{"compound": "α-lithium nitride", "system": "+3% biaxial strain in the (10-10) plane, other dimensions held", "method": "PBEsol", "strain energy Es [meV per atom]": 7.016, "average in-plane normal stress (+ tensile, − compressive) [GPa]": 3.755}
{"compound": "RbAu3PI", "space_group": "P3m1", "method": "MACE-MPA-0 (machine-learned potential)", "volume [Å³ per atom]": 35.4}
{"compound": "hafnium disilicide", "space_group": "P6/mmm", "method": "r2SCAN", "DOS within ~0.2 eV of EF [states/eV per atom]": 0.501, "average electron speed at the Fermi level [10⁵ m/s]": 7.962}
{"compound": "PbRuO3", "space_group": "Pm-3m", "system": "on the lattice of BaRuO3", "experimental value": "unstrained PbRuO3 (orthorhombic perovskite Pbnm, Pnma): bulk modulus 189.8 GPa (powder, 300 K, synchrotron XRD in diamond anvil cell)", "method": "PBE", "remark": "doubtful", "bulk modulus B [GPa]": 136}
{"compound": "LiAgGa2", "space_group": "Fm-3m", "method": "PBE", "remark": "without LO-TO splitting", "top zone-centre optical mode [cm⁻¹]": 279}
{"compound": "MnSnNP", "space_group": "P3m1", "method": "RPBE", "total magnetic moment per atom [μ_B/atom]": 0.53}
{"compound": "BaSrZr2O6", "space_group": "P4/mmm", "system": "-1.5% biaxial strain in the (001) plane", "method": "PBEsol", "strain component in the direction normal to (001) [%]": 0.762}
{"compound": "ordered Sn0.5GeSi1.5N4", "space_group": "C2", "method": "PBEsol", "cell length a [Å]": 9.480, "b-axis lattice constant [Å]": 6.801, "c lattice constant [Å]": 6.641, "crystal density [g/cm^3]": 4.961, "average distance from each atom to its closest neighbor [Å]": 1.772, "angle β between the conventional lattice vectors a and c [°]": 134.0}